{"formula": "3R-molybdenum ditelluride", "xc": "LDA", "atomic volume [Å³/atom]": 24, "lab value": "MoTe2 (P63/mmc): volume 24.96 Å³/atom (diffraction)"}
{"formula": "L12 TiPt3", "case": "with the lattice vectors of HfPt3", "xc": "HSE", "calculated band-gap energy [eV]": 0.0}
{"formula": "Al2 C1 F2", "sg": "#164", "xc": "PBE0", "calculated band-gap energy [eV]": 2.9}
{"formula": "ScMnFe2Co2", "sg": "Imm2", "xc": "GGA-PBEsol", "enthalpy of formation [eV/atom]": -0.1}
{"formula": "C1 Si5", "sg": "#156", "xc": "Tersoff (force field)", "atomic volume [Å³/atom]": 16}
{"formula": "ordered Mg0.25Cd0.5Hg0.25Te", "sg": "#10", "xc": "PET-OMat-S (machine-learned potential)", "atomic volume [Å³/atom]": 29}
{"formula": "LuTaO4", "sg": "I41/a", "xc": "GGA-PBEsol", "remark": "doubtful: the cell is unstable against strain in DFT", "elastic tensor component C11 [GPa]": 280.2, "elastic tensor component C12 [GPa]": 142.1, "elastic tensor component C13 [GPa]": 69.28, "elastic tensor component C33 [GPa]": 231.7, "elastic tensor component C44 [GPa]": 26.48}
{"formula": "Cr3Si", "sg": "Pm-3n", "xc": "LDA", "atomic volume [Å³/atom]": 11, "lab value": "volume 11.81 Å³/atom (diffraction)"}
{"formula": "Ag1 Ba3 Cu2 O6", "sg": "#12", "xc": "GGA-PBEsol", "speed of sound (longitudinal, polycrystalline) [km s⁻¹]": 5.132, "transverse acoustic velocity vT in polycrystalline form [km s⁻¹]": 2.838, "θD from elastic constants [K]": 379.6}
{"formula": "B1 Br1 Cd2 Cl1 Cs1 O3", "sg": "#146", "xc": "HSE", "atomic volume [Å³/atom]": 28}
{"formula": "Pd1 Ti1 Zr1", "sg": "#129", "case": "+1.6% biaxial strain parallel to (001)", "xc": "r²SCAN", "remark": "without LO-TO splitting", "highest-frequency Γ mode without LO–TO splitting [1/cm]": 286}
{"formula": "Ag1 La1 Y1 Zn1", "sg": "#216", "xc": "PBEsol+SOC", "enthalpy of formation [eV/atom]": -0.3}
{"formula": "yttria (Y2O3)", "sg": "#60", "case": "pressurized to 20 GPa", "xc": "SevenNet-l3i5 (machine-learned potential)", "atomic volume [Å³/atom]": 13, "lab value": "Y2O3 (Ia-3) at ambient pressure: volume 14.90 Å³/atom (295 K, diffraction)"}
{"formula": "ordered In0.25Ga0.75P0.75Sb0.25", "sg": "#156", "xc": "GGA-PBEsol", "lowest Γ-point phonon frequency excluding acoustic modes (imaginary reported as negative) [1/cm]": 40.90, "lattice thermal conductivity at 300 K, averaged over x, y and z [W/(m K)]": 19.54, "lattice thermal conductivity perpendicular to the c axis at 300 K [W/(m K)]": 22.37, "average κL at 300 K (isotopically pure) [W/(m K)]": 19.95}
{"formula": "Ge1 I2 Se1 Sr4", "sg": "#10", "xc": "PET-OMat-S (machine-learned potential)", "lowest Γ-point phonon frequency excluding acoustic modes (imaginary reported as negative) [1/cm]": 43.71}
{"formula": "Al2 In1 N1 P2", "sg": "#119", "xc": "r²SCAN", "enthalpy of formation [eV/atom]": -0.6}
{"formula": "zinc peroxide (ZnO2)", "sg": "#205", "case": "+3% biaxial strain in (001), no Poisson relaxation", "xc": "RS-DDH", "calculated smallest direct gap [eV]": 5.232}
{"formula": "C1 N1 Nb2 Ta2", "sg": "#6", "xc": "BLYP", "atomic volume [Å³/atom]": 14}
{"formula": "As1 Ga2 N1", "sg": "#156", "case": "+1% biaxial strain parallel to (11-20)", "xc": "r²SCAN", "atomic volume [Å³/atom]": 17}
{"formula": "Al5P3AsSb", "sg": "R3m", "xc": "HISS", "calculated smallest direct gap [eV]": 1.796}
{"formula": "PdZnSb2", "sg": "P-3m1", "xc": "GGA-PBEsol", "θD from elastic constants [K]": 228.9}
{"formula": "As4 Ca3 P2 Sr3", "sg": "#189", "case": "with the lattice vectors of Ba3Sr3As4P2", "xc": "LDA", "remark": "doubtful", "DOS near EF (about ±0.4 eV) [states/eV per atom]": 0.169}
{"formula": "KNa3TiS4", "sg": "P-43m", "xc": "LDA", "atomic volume [Å³/atom]": 30}
{"formula": "Cu3 Ni1", "sg": "#221", "xc": "rMS-RPBEl", "DOS near EF (about ±0.2 eV) [states/eV per atom]": 0.594, "average band velocity magnitude at EF [10⁵ m/s]": 4.054}
{"formula": "Ta2V3Re", "sg": "R-3m", "xc": "GGA-PBEsol", "enthalpy of formation [eV/atom]": -0.3}
{"formula": "Al1 Ga5 N6", "sg": "#65", "case": "-2% biaxial strain parallel to (001)", "xc": "HISS", "calculated band-gap energy [eV]": 2.6}
{"formula": "Sr2MgS3", "sg": "P-3m1", "xc": "rev-vdW-DF2", "atomic volume [Å³/atom]": 24}
{"formula": "Hg4 Se2 Te5 Zn3", "sg": "#160", "xc": "GGA-PBEsol", "elastic tensor component C44 [GPa]": 15.47, "νH": 0.340, "speed of sound (longitudinal, polycrystalline) [km s⁻¹]": 3.120, "transverse acoustic velocity vT in polycrystalline form [km s⁻¹]": 1.535, "θD from elastic constants [K]": 165.2}
{"formula": "Br1 C1 Ca2 I1 N2", "sg": "#8", "xc": "PET-MAD-S 1.6 (machine-learned potential)", "enthalpy of formation [eV/atom]": -1.6}
{"formula": "Ge2 Hg1 Pd1 Y1", "sg": "#119", "xc": "MACE-MPA-0 (machine-learned potential)", "remark": "without LO-TO splitting", "highest-frequency Γ mode without LO–TO splitting [1/cm]": 242}
{"formula": "ordered LuP0.75Sb0.25", "sg": "#65", "xc": "GGA-PBEsol", "θD from elastic constants [K]": 307.6}
{"formula": "As1 Hf1 P1 Ta1", "sg": "#187", "xc": "r²SCAN", "atomic volume [Å³/atom]": 18}